When trigonal YBiO3 (space group No. 164) (superlattice with a 2 + 2 repeat) is calculated with DFT-PBEsol, the direction-averaged hole mass mh (harmonic mean) is 0.921 m_0, the polycrystalline shear modulus in the Voigt-Reuss-Hill approximation is 40.00 GPa, the Young's modulus (Voigt–Reuss–Hill average) is 109.5 GPa, the elastic stiffness c11 is 213.2 GPa, the elastic stiffness c12 is 138.5 GPa and the elastic stiffness c13 is 102.2 GPa.
We ran MS-PBEl on rhombohedral HgCN2 (space group No. 166) (remark: doubtful) and found that its direction-averaged hole mass mh (harmonic mean) is 0.677 m_0.
When tetragonal Zn2SeS (space group No. 115) (superlattice with a 3 + 3 repeat) is calculated with DFT (r2SCAN), the direction-averaged hole mass mh (harmonic mean) is 0.388 m_0.
When tetragonal TlRbLi2Te2 (space group No. 99) is calculated with DFT (r2SCAN), the direction-averaged hole mass mh (harmonic mean) is 0.451 m_0.
We ran DFT (r2SCAN) on MnWO4 (space group P2/c) (remark: not the ground state) and found that its direction-averaged hole mass mh (harmonic mean) is 1.045 m_0 and its largest local magnetic moment (spin contribution) is 4.286 μB. When MnWO4 (P2/c) is measured, the ordered moment is 4.5 μB (wolframite, monoclinic P2/c, for Mn, 9 K, neutron diffraction).
When monoclinic V2CoIrNi2Si6 (space group No. 7) (superlattice with a 2 + 2 repeat) is calculated with DFT-PBEsol (remark: doubtful: the gap is so narrow that the bands may be inverted), the direction-averaged hole mass mh (harmonic mean) is 2.567 m_0.
We ran DFT (r2SCAN) on Ca2Sn4Se3S3 (space group P2/c) (2 + 2 superlattice) and found that its direction-averaged hole mass mh (harmonic mean) is 0.190 m_0.
We ran DFT (r2SCAN) on trigonal NiPtO4 (space group No. 164) (superlattice with a 1 + 1 repeat) and found that its direction-averaged hole mass mh (harmonic mean) is 2.421 m_0.
When SrY2Se2S2 (space group P2/m) (3 + 3 superlattice) is calculated with MS2, the direction-averaged hole mass mh (harmonic mean) is 0.784 m_0.
When wurtzite GaN (space group No. 186) is calculated with vdW-DF-cx, the direction-averaged hole mass mh (harmonic mean) is 0.442 m_0, the polycrystalline shear modulus in the Voigt-Reuss-Hill approximation is 105.6 GPa, the Young's modulus (Voigt–Reuss–Hill average) is 266.2 GPa, the elastic stiffness c11 is 332.9 GPa, the elastic stiffness c12 is 125.8 GPa and the elastic stiffness c13 is 92.69 GPa. Measurements on it find a hole mass of 0.6 m_e (hexagonal, 298 K), a shear modulus of 118 GPa, a Young's modulus of 295 GPa (nanoindentation), a C11 of 390 GPa (single crystal, 300 K), a C12 of 145 GPa (wurtzite, single crystal, bulk) and a C13 of 106 GPa (single crystal, 300 K).
We ran PBEsol+U on orthorhombic In2NbVO8 (space group No. 38) (superlattice with a 1 + 1 repeat) (remark: doubtful) and found that its direction-averaged hole mass mh (harmonic mean) is 1.769 m_0.
When tetragonal Na2Sr2ZnHgBi2 (space group No. 115) (superlattice with a 1 + 1 repeat) is calculated with hybrid DFT (HSE06), the direction-averaged hole mass mh (harmonic mean) is 0.207 m_0.
When Sr4SbBiO (space group I4mm) is calculated with vdW-DF-cx, the direction-averaged hole mass mh (harmonic mean) is 0.232 m_0.
We ran DFT (r2SCAN) on monoclinic YSF (space group No. 12) (remark: doubtful) and found that its direction-averaged hole mass mh (harmonic mean) is 1.120 m_0.
When SrSnN2 (space group I-42d) is calculated with hybrid DFT (HSE06), the direction-averaged hole mass mh (harmonic mean) is 0.814 m_0.
We ran DFT (r2SCAN) on orthorhombic Pb2HfZrO6 (space group No. 38) (superlattice with a 1 + 1 repeat) and found that its direction-averaged hole mass mh (harmonic mean) is 0.602 m_0.
We ran DFT (r2SCAN) on monoclinic AgCuAl2Se2Te2 (space group No. 5) (remark: doubtful) and found that its direction-averaged hole mass mh (harmonic mean) is 0.385 m_0.
We ran DFT-PBEsol on orthorhombic CsAg2I2Br (space group No. 63) and found that its direction-averaged hole mass mh (harmonic mean) is 0.917 m_0.
We ran TASK on trigonal BaMgPH (space group No. 156) and found that its direction-averaged hole mass mh (harmonic mean) is 0.687 m_0.
We ran optB88-vdW on trigonal K6OSe2 (space group No. 164) and found that its direction-averaged hole mass mh (harmonic mean) is 1.353 m_0.
We ran SCAN on rhombohedral Ca2SiGeO6 (space group No. 166) (superlattice with a 2 + 2 repeat) and found that its direction-averaged hole mass mh (harmonic mean) is 0.916 m_0.
When La2C2N4BrCl (space group Pm) (1 + 1 superlattice) is calculated with DFT-PBEsol, the direction-averaged hole mass mh (harmonic mean) is 5.034 m_0.
When monoclinic YScTa2Ir4Sb4 (space group No. 6) (superlattice with a 1 + 1 repeat) is calculated with HLE17 (remark: doubtful: the result may have an error that comes from the set-up or the analysis), the direction-averaged hole mass mh (harmonic mean) is 0.499 m_0.
When monoclinic Ba3STeSe (space group No. 10) (superlattice with a 1 + 1 repeat) is calculated with DFT-PBEsol, the direction-averaged hole mass mh (harmonic mean) is 0.424 m_0.
We ran DFT-PBEsol on rhombohedral RbBrCl2 (space group No. 166) and found that its direction-averaged hole mass mh (harmonic mean) is 1.809 m_0.
When Cu2AlGaO4 (space group P2/c) (2 + 2 superlattice) is calculated with AM05 (remark: doubtful), the direction-averaged hole mass mh (harmonic mean) is 1.966 m_0.
When chalcopyrite CuGaTe2 (space group No. 122) is calculated with DFT-PBEsol, the direction-averaged hole mass mh (harmonic mean) is 0.117 m_0. Experiment gives CuGaTe2 (I-42d) a hole mass of 0.65 m_e (powder, doped, 300 K, density-of-states mass from measured Seebeck and Hall data).
We ran DFT-PBEsol on monoclinic CaCdP (space group No. 12) and found that its direction-averaged hole mass mh (harmonic mean) is 0.623 m_0, its polycrystalline shear modulus in the Voigt-Reuss-Hill approximation is 29.54 GPa, its Young's modulus (Voigt–Reuss–Hill average) is 75.49 GPa, its highest Γ-point phonon frequency of the simulation cell is 279.9 1/cm, its optical transition energy (median) is 3.135 eV and its νH is 0.278.
When Cu2InAlS2TeSe (space group P1) (2 + 2 superlattice) is calculated with DFT-PBEsol, the direction-averaged hole mass mh (harmonic mean) is 0.325 m_0.
When hexagonal CsKBa2Sb2 (space group No. 187) (superlattice with a 2 + 2 repeat) is calculated with DFT (r2SCAN), the direction-averaged hole mass mh (harmonic mean) is 0.202 m_0, the polycrystalline shear modulus in the Voigt-Reuss-Hill approximation is 14.52 GPa, the Young's modulus (Voigt–Reuss–Hill average) is 36.01 GPa, the νH is 0.240, the isotropic aggregate VP is 3.013 km s⁻¹ and the polycrystalline shear wave velocity is 1.763 km s⁻¹.
When chalcopyrite MgSiAs2 is calculated with DFT-PBEsol, the direction-averaged hole mass mh (harmonic mean) is 0.221 m_0.
We ran AM05 on monoclinic CaBiSbO4 (space group No. 12) (superlattice with a 2 + 2 repeat) (remark: doubtful) and found that its direction-averaged hole mass mh (harmonic mean) is 3.031 m_0.